We ran DFT-r2SCAN on a neutral missing arsenic atom (next to 1 Ga and 3 In) in Ga₂In₃P₃As₂ (Cm) (supercell size: 30 atoms) and found that its theoretical widest gap near the Fermi level is 0.565 eV and its theoretical gap between filled and empty levels is 0.000 eV.
We ran WC on substitutional phosphorus on the oxygen site (site 4 of 4) in magnesium ditantalate (MgTa₂O₆) (Pmn2₁) (1/24 substitution) and found that its theoretical widest gap near the Fermi level is 1.390 eV and its theoretical gap between filled and empty levels is 0.330 eV. Experimentally, MgTa2O6 (P42/mnm) has an optical gap of 4.28 eV (at an unstated temperature, from the absorption edge in transmission, on a single crystal).
When a neutral missing zinc atom (site 4 of 6) in ordered Mg₀.₂₅Zn₀.₇₅O (P3m1) (supercell size: 48 atoms) is calculated with DFT-PBEsol (remark: doubtful: the moment doesn't fit the electron count, so bands are partly filled on this k-mesh), the theoretical widest gap near the Fermi level is 0.901 eV and the theoretical gap between filled and empty levels is 0.000 eV. Measurements on Mg0.25Zn0.75O (alloy, P63mc) find a band gap of 3.83 eV (film, optical absorption).
When a neutral iron-on-lanthanum antisite in AlFeLa₂O₆ (R3̄) (supercell size: 40 atoms) is calculated with B3LYP (remark: not the ground state), the theoretical widest gap near the Fermi level is 3.084 eV, the theoretical gap between filled and empty levels is 3.084 eV, the net spin moment of the cell is 25 μB and the largest spin moment on one atom is 4.006 μB.
We ran DFT-PBEsol on an isolated sheet of ordered Hf₀.₅Zr₀.₅Se₂ and found that its theoretical widest gap near the Fermi level is 0.399 eV and its theoretical gap between filled and empty levels is 0.399 eV.
When substitutional lanthanum on the cadmium site in ordered Cd₀.₂₅Zn₀.₇₅O (P4̄m2) (1/4 substitution) is calculated with DFT-PBE, the theoretical widest gap near the Fermi level is 0.457 eV and the theoretical gap between filled and empty levels is 0.000 eV. In the lab, Cd0.25Zn0.75O (alloy, P63mc) shows a band gap of 2.46 eV (film, near-band-edge luminescence).
When GaBP2 (R3m) is calculated with HSE06@PBE, the theoretical widest gap near the Fermi level is 1.184 eV and the theoretical gap between filled and empty levels is 1.184 eV.
When GaInCu₂O₄ (P3̄m1) is calculated with DFT-PBE, the theoretical widest gap near the Fermi level is 0.380 eV and the theoretical gap between filled and empty levels is 0.380 eV.